Computed values

LuCuCoP2 (space group I-4m2); PET-OMat-S (machine-learned potential); V/N: 13.9 Å^3/atom
ordered Cd$_{0.8}$Zn$_{0.2}$O (space group #160), at 8 GPa; PET-OMat-S (machine-learned potential); V/N: 15.0 Å^3/atom
C$_{16}$H$_{10}$HgN$_4$S$_4$ (space group #5), at 2 GPa; HSE06+D3; V/N: 11.2 Å^3/atom; vs measured: C16H10HgN4S4 (C2) at ambient pressure: volume = 12.51 Å³/atom (105 K, diffraction)
ZrS (space group #129), +3% biaxial strain in the (110) plane; DFT-PBEsol; V/N: 18.2 Å^3/atom; vs measured: unstrained ZrS (P4/nmm): volume = 19.88 Å³/atom (diffraction)
bcc Ag; DFT-PBEsol; V/N: 16.8 Å^3/atom; vs measured: Ag (Fm-3m): volume = 17.05 Å³/atom (293 K, diffraction)
AuBi (space group P63/mmc); DFT-HSE06; V/N: 25.5 Å^3/atom
Rb6O2ClBr (space group Cmmm); DFT-HSE06; V/N: 32.6 Å^3/atom
Mo$_2$Co$_5$NiAl$_4$ (space group #139); EAM (force field) (remark: doubtful: it relaxed to a cell whose proportions differ from the given one's by over 8%); V/N: 13.8 Å^3/atom
ZrPd2NiSi4 (space group Pm); MACE-MPA-0 (machine-learned potential); V/N: 14.8 Å^3/atom
Cu$_2$HgGeS$_4$ (space group #1); MACE-MPA-0 (machine-learned potential); V/N: 20.8 Å^3/atom; vs measured: Cu2HgGeS4 (I-42m): volume = 19.84 Å³/atom (diffraction)
NaUO$_4$ (space group #166); MS-PBEl; V/N: 13.8 Å^3/atom; vs measured: volume = 13.28 Å³/atom (diffraction)
SnZnSe$_2$ (space group #156), at 6 GPa; vdW-DF2; V/N: 26.7 Å^3/atom
Zn$_3$SiSe$_2$F$_6$ (space group #164); SevenNet-l3i5+D3(BJ) (machine-learned potential); V/N: 17.3 Å^3/atom
ordered Ge$_{0.5}$Sn$_{0.5}$C (space group #156); DFT-PBEsol; V/N: 14.3 Å^3/atom
Xe (space group #229), at 4 GPa; HSE06+D3; V/N: 43.6 Å^3/atom
NbZrInAl (space group #99); PET-OMAD-S (machine-learned potential); V/N: 18.8 Å^3/atom
Ni$_2$AgCu$_5$ (space group #25), -2% uniaxial strain along [100]; EAM (force field); V/N: 12.4 Å^3/atom
ordered Ba$_{0.5}$Sr$_{0.5}$O$_2$ (space group #12), at 16 GPa; SevenNet-0 (machine-learned potential); V/N: 13.7 Å^3/atom
BaZnPb2 (space group I4/mmm), +1.5% uniaxial strain along [110]; DFT-PBEsol; V/N: 28.8 Å^3/atom
LiVTe$_2$ (space group #164); DFT-r2SCAN; V/N: 22.0 Å^3/atom
LaTlInBiSe$_4$ (space group #10); DFT-r2SCAN; V/N: 31.1 Å^3/atom
HfZr3Mo2Si4 (space group Amm2), +1% biaxial strain in the (001) plane; DFT-PBEsol; V/N: 16.9 Å^3/atom
CBr$_4$N$_2$S$_3$ (space group #33), at 3 GPa; HSE06+D3(BJ); V/N: 20.1 Å^3/atom
Pb3HgTe4 (space group P4/mmm), at 6 GPa; GFN1-xTB (tight binding); V/N: 27.8 Å^3/atom
K$_2$PbCl$_4$ (space group #12), -1.6% biaxial strain in the (001) plane; DFT-PBEsol; V/N: 29.9 Å^3/atom
Cd$_6$LaSc (space group #123), -0.8% biaxial strain in the (001) plane; PET-OMAD-S (machine-learned potential); V/N: 22.4 Å^3/atom
ordered Cs$_{0.5}$Rb$_{0.5}$Br$_{0.5}$I$_{0.5}$ (space group #123); DFT-PBEsol; V/N: 48.5 Å^3/atom
hexagonal WSi$_2$ (space group #180), +1% uniaxial strain along [0001]; DFT-PBEsol; V/N: 13.4 Å^3/atom; vs measured: unstrained WSi2 (I4/mmm): volume = 13.48 Å³/atom (diffraction)
Ta$_4$Al$_2$CN (space group #162); DFT-PBEsol; V/N: 13.9 Å^3/atom
EuPd$_3$B (space group #221); MACE-MPA-0 (machine-learned potential); V/N: 16.5 Å^3/atom; vs measured: volume = 14.78 Å³/atom (diffraction)
MgCdBe2Se4 (space group P3m1); r²SCANh; V/N: 22.0 Å^3/atom
AgIn$_3$P$_2$Te$_2$ (space group #115); SevenNet-l3i5 (machine-learned potential); V/N: 30.5 Å^3/atom